DFT results

HSE run on KTO in Pm3̄m, cubic finished: cell volume per atom = 12.7 Å^3/atom; vs experiment: volume = 12.69 Å³/atom (298 K, diffraction)
GGA-PBEsol run on La₄GeTe₃ in Cmmm, orthorhombic, wavelength: 633, thickness: 10 finished: smallest principal value of ħω_p = 3.24 eV, Ep,mid/Ep,max of the three principal plasma energies = 0.98, optical reflectance for 633 nm light = 31 %, LSPR quality factor −ε′/ε″ (λ = 633 nm) = 0.00, lightness in CIE L*a*b* colour space = 62, CIE a* = -1
r2SCAN+rVV10 run on PdYF₆ in P1̄, triclinic finished: ρ = 4.58 g/cc, formation energy ΔEcp relative to the most competing phases = 127 meV atom⁻¹, cohesive energy per atom = 4.66 eV atom⁻¹
an optimally tuned hybrid with spin-orbit coupling run on Ti₂Cd₃O₇ in Cmc2₁, orthorhombic finished: calculated VBM–CBM gap = 3.79 eV
HSE run on AlCu₂BSe₄ in I4̄, tetragonal finished: calculated smallest direct band-gap energy Eg,dir = 2.64 eV, calculated band gap including spin-orbit coupling = 2.59 eV
HSE run on dipotassium molybdate in C2/m, monoclinic finished: total magnetic moment per atom = 0.00 μB/atom
r²SCAN run on VCe₃O₆ in R3̄, rhombohedral finished: total magnetic moment per atom = 0.50 μB/atom
r²SCAN run on CdNa₆Ge₂ in C2/m, monoclinic finished: cell volume per atom = 25.9 Å^3/atom
r²SCAN run on SnLi₂S₃ in C2/c, monoclinic finished: formation energy per atom = -1.04 eV atom⁻¹
r2SCAN+rVV10 run on AgIn2AsSe2 in I-4m2 finished: formation energy per atom = -0.44 eV atom⁻¹
r²SCAN run on GaLa₄LiO₈ in Cmmm, orthorhombic, (131) face finished: surface energy = 0.82 J/m²
HSE run on ZnCaSeS in P3m1, trigonal finished: calculated VBM–CBM gap = 2.64 eV
r²SCAN run on antifluorite lithium sulfide finished: TDDFT absorption depth at 30.4 nm = 627.8 nm, TDDFT absorption depth at 58.4 nm = 25.6 nm, R(30.4 nm) from TDDFT = 0.09 %, R(58.4 nm) from TDDFT = 5.1 %
r²SCAN run on HfTl₂Te₃ in P2₁/m, monoclinic finished: κph,a (300 K, r2SCAN BTE) = 0.33 W/(m·K), lattice thermal conductivity along the b axis at 300 K (BTE, r2SCAN) = 0.73 W/(m·K), c-axis κ_lat at 300 K from first-principles Boltzmann transport (r²SCAN) = 0.28 W/(m·K), Λ50 at 300 K (phonon BTE, r2SCAN) = 8.2 nm, direction-averaged phonon thermal conductivity of the isotopically pure crystal at 300 K from the Boltzmann transport equation with r2SCAN = 0.45 W/(m·K), proportion of heat-carrying phonon scattering due to four-phonon interactions in an r2SCAN BTE calculation at 300 K = 14.3 %
an independent-particle absorption spectrum (r2SCAN, shifted to HSE06's gap) run on yttrium chromite in Pnma, orthorhombic finished: calculated energy of the absorption threshold above the fundamental gap = 0.23 eV, Δn(589 nm) = 0.038, optical constant n at 589 nm = 2.13
AMSET (on r2SCAN's bands) run on HfSi2O6 in C2/c finished: μn (photodiode) = 2.4 cm²/(V s), hole mobility in the photodiode = 4.6 cm²/(V s)
r²SCAN run on GeW₂O₈ in P2/c, monoclinic, (010) face finished: surface energy = 0.40 J/m²
r²SCAN run on simple cubic barium bismuthate finished: G-modulus = 65 GPa, E-modulus = 165 GPa
r2SCAN+rVV10 run on Rh₂GeAs in Pmc2₁, orthorhombic finished: incompressibility = 185 GPa
r2SCAN+rVV10, from the Fermi surface run on BaHgIn in Imm2 finished: average unscreened plasma frequency = 2.56 eV
r2SCAN+rVV10 run on Au₄SrK₂ in R3̄m, rhombohedral finished: incompressibility = 15 GPa
r2SCAN+rVV10 run on BaSrZnP2 in Cmc21, (130) surface finished: ionization energy = 3.02 eV
r²SCAN run on Be₄IrV in P6₃mc, hexagonal, (101̄1) face finished: surface energy = 2.72 J/m²
strained cells' levels (r2SCAN, without spin-orbit coupling) run on AgInTe2 in I-42d finished: electron DP constant = 5.3 eV